Simulation summary

Crystal  Space group  Case  Theory  Remark  Result  expt.
PtNiGe2  P21/m  (010) surface, 3.6 Å film  PBEsol  -  work function φ 4.95 eV  -
BiBrI₂Sb₂  P2₁, no. 4  neutral Bi(Br), supercell size: 36 atoms, reference: pure elements  optB88-vdW  doubtful: it includes the strain energy of another functional's geometry  ΔEf 0.86 eV  -
Cd4Zn2TeS5  C2  -  PBEsol  -  transverse wave speed cT in a polycrystalline solid 2.046 km s⁻¹; Debye temperature ΘD from the average sound velocity 237.0 K  -
Al₂GaH₉  P3̄m1, no. 164  -  AM05  -  D(E) averaged from about 0.4 eV below to about 0.4 eV above EF 0.052 states/eV per atom  -
Ge₂Ni₂Sr  I4/mmm, no. 139  (101)-oriented surface, 3.8 Å thick  PBE  doubtful: it includes the strain energy of another functional's geometry  E_surf 0.96 J/m²  -
GeHf₂O₈Si  P1̄, no. 2  -  PBE0@PBE  -  calculated E_gap 5.48 eV  -
As2Sb2Se3Te3  Cm  -  PET-OMAD-S (machine-learned potential)  doubtful: it includes the strain energy of another functional's geometry  ΔEf -0.07 eV/atom  -
Ga4PNAs2  Pm  -  PBE  -  D(E) averaged from about 0.4 eV below to about 0.4 eV above EF 0.121 states/eV per atom; enthalpy of mixing ΔH_mix from the R3m end members Ga₂PAs and Ga₂NAs 31.53 meV atom⁻¹  -
Al₇As₆P  Cm, no. 8  Cd(Al) (site 1 of 4), 1 of 14 replaced  PBEsol  doubtful: it includes the strain energy of another functional's geometry  ΔE_sub 1.59 eV  -
Mo2S3Te  P3m1  Re substituting for Mo (next to 6 S), 1 in 8  r2SCAN+D3(BJ)  -  ΔE_sub 1.86 eV  -
NbO₈TaY₂  C222, no. 21  -  PBEsol  -  average nearest-neighbor distance around Ta (CN = 6) 1.991 Å  -
MoS₄Ti  P6̄m2, no. 187  neutral Tiᵢ, periodic cell with 24 atoms  PBE+D3(BJ)  -  D(E) averaged from about 0.4 eV below to about 0.4 eV above EF 0.414 states/eV per atom  -
In₃SSe₂  Cm, no. 8  2D sheet, number of layers: 2  PET-OMAD-S+D3(BJ) (machine-learned potential)  -  cleavage energy Ecl 0.51 J/m²  -
MoNW  I4₁md, no. 109  -  PBEsol+SOC  -  calculated E_gap 0.00 eV  -
Au9Cd3Sn2Pb  R3  -  MACE-MPA-0 (machine-learned potential)  doubtful: the cell and its end members may not have kept one structure  enthalpy of mixing ΔH_mix from the P3m1 end members Au₃CdPb and Au₃CdSn -1.413 meV atom⁻¹  -
AgBaGeLiSe₄  I4̄, no. 82  neutral Se(Ge), supercell size: 32 atoms, reference: pure elements  r2SCAN  -  ΔEf 2.69 eV  -
molysite (Cl₃Fe)  -  2D sheet, number of layers: 3  r2SCAN+rVV10  not the ground state  ionization energy 7.88 eV  -
Mo₂Si₆Ti  C222, no. 21  -  r2SCAN  -  mean atomic volume 13.5 Å^3/atom  -
PtSSe₃Sn  P3m1, no. 156  Bi(S), 1 of 4 replaced  r2SCAN+rVV10  doubtful  D(E) averaged from about 0.4 eV below to about 0.4 eV above EF 0.195 states/eV per atom  -
AsC₁₁Si₆Ti₆  P3m1, no. 156  pair arrangement: intermediate  PET-OMat-S (machine-learned potential)  -  defect pairing energy (negative when pairing is favourable) -0.730 eV  -
CaLiN  Pnma, no. 62  -  MACE-MPA-0 (machine-learned potential)  -  ΔEf -0.69 eV/atom  formation enthalpy = -217 kJ/mol, or -0.749 eV/atom (powder, high-temperature oxide melt drop solution calorimetry)
wurtzite CdO  P6₃mc, no. 186  (101̄0)-oriented surface, 12.4 Å thick  r2SCAN  doubtful: it includes the strain energy of another functional's geometry  E_surf 0.97 J/m²  CdO (Fm-3m): mean surface energy = 0.5 J/m² (rough surface enthalpy from heat of dissolution of powder, heat of solution calorimetry)
Al₃As₂Sb  I4̄m2, no. 119  neutral As(Sb), supercell size: 30 atoms, reference: pure elements  r2SCAN+D4  doubtful: it includes the strain energy of another functional's geometry  ΔEf -0.82 eV  -
CdMg₂O₃  Immm, no. 71  (010)-oriented surface, 6.7 Å thick  revPBE  -  ionization energy 4.74 eV  -